DFT results

crystal & space group & system & method & remark & volume [Å³/atom] & experiment \\
\hline
δ-AuSn & P6$_3$/mmc & +1% uniaxial strain along [1-100] & SevenNet-l3i5 (machine-learned potential) & - & 24 & unstrained AuSn (P63/mmc): volume 22.35 Å³/atom (diffraction) \\
LaGeN$_2$F & Cmcm & -0.8% uniaxial strain along [100] & r2SCAN & - & 16 & - \\
LiO & C2/m & -3.6% uniaxial strain along [010] & SCAN & - & 9 & unstrained LiO (P63/mmc): volume 8.37 Å³/atom (diffraction) \\
ordered Cs$_{1.5}$Rb$_{0.5}$S & P$\bar{4}$m2 & - & LDA & - & 40 & - \\
cubic Mn3Ga & Fm-3m & - & HSE06 & doubtful & 16 & - \\
RaBe2AsP & Cmcm & - & BEEF-vdW & - & 20 & - \\
Nb6MoSn & Pm-3 & - & HSE06 & - & 18 & - \\
ordered Mg$_{0.25}$Zn$_{0.75}$S$_{0.25}$Se$_{0.75}$ & P3m1 & - & optB88-vdW & - & 24 & - \\
YTiPdCu & F$\bar{4}$3m & - & HISS & - & 19 & - \\
K$_2$SO$_4$ & I4/mmm & - & TM & - & 13 & K2SO4 (Pnma): volume 15.36 Å³/atom (200 K, diffraction) \\
Ag$_2$GeTe$_2$S & Cmc2$_1$ & - & PET-OMat-S+D3(BJ) (machine-learned potential) & - & 27 & - \\
Cs2Na3H5 & C2/m & - & PBEsol & - & 20 & - \\
ordered SrBr$_{1.5}$Cl$_{0.5}$ & P$\bar{4}$m2 & - & r2SCAN & - & 33 & - \\
Rb$_2$Ca$_2$SbBi & P4mm & - & SevenNet-0 (machine-learned potential) & doubtful: it relaxed to a cell whose proportions differ from the given one's by over 8% & 43 & - \\
Ca2HgF6 & Immm & +2.4% biaxial strain in the (001) plane & PET-MAD-S 1.6 (machine-learned potential) & - & 14 & - \\
SiO$_2$ & C2/m & - & HSE06 & - & 8 & SiO2 (P3221): volume 12.58 Å³/atom (298 K, diffraction) \\
TiNb3W2Al2 & I4mm & - & rMS-RPBEl & - & 17 & - \\
AgSbSe & Pmn2$_1$ & - & PET-OMat-S (machine-learned potential) & - & 26 & - \\
delafossite ScCuO$_2$ & R$\bar{3}$m & - & MACE-MPA-0 (machine-learned potential) & - & 13 & volume 12.75 Å³/atom (diffraction) \\
TiTaNbRu$_3$ & P4mm & - & PBEsol & - & 15 & - \\
ScIrNiIn & F$\bar{4}$3m & - & BLYP & - & 17 & - \\
Zn8AgAu & P2/m & - & HSE06 & - & 16 & - \\
Pt$_7$Cu & Fm$\bar{3}$m & - & GFN1-xTB (tight binding) & - & 17 & volume 14.77 Å³/atom (diffraction) \\
CaCdAsH & P6$_3$mc & +1% uniaxial strain along [11-20] & PBEsol & - & 20 & - \\
ordered Ta$_{1.5}$Nb$_{1.5}$Ru & I4mm & - & PBEsol & - & 17 & - \\
SnSi$_3$CGe$_3$ & R3m & - & HSE12s+SOC & - & 20 & - \\
Sc8Zr2MgZn & I4/mmm & - & r2SCAN & - & 23 & - \\
Cs$_2$HgClBr$_3$ & Immm & +0.5% biaxial strain in the (100) plane & r2SCAN & - & 39 & - \\
SrPb$_5$Te$_6$ & C2/m & - & PBEsol & - & 34 & - \\
LaCoP & I4$_1$md & -1.6% biaxial strain in the (001) plane & r2SCAN & - & 18 & - \\
CsRb$_2$Au$_3$P$_2$ & R$\bar{3}$m & - & PET-OMAD-S+D3(BJ) (machine-learned potential) & - & 26 & - \\
L11 PtCu & R$\bar{3}$m & at 6 GPa & MEAM (force field) & - & 13 & - \\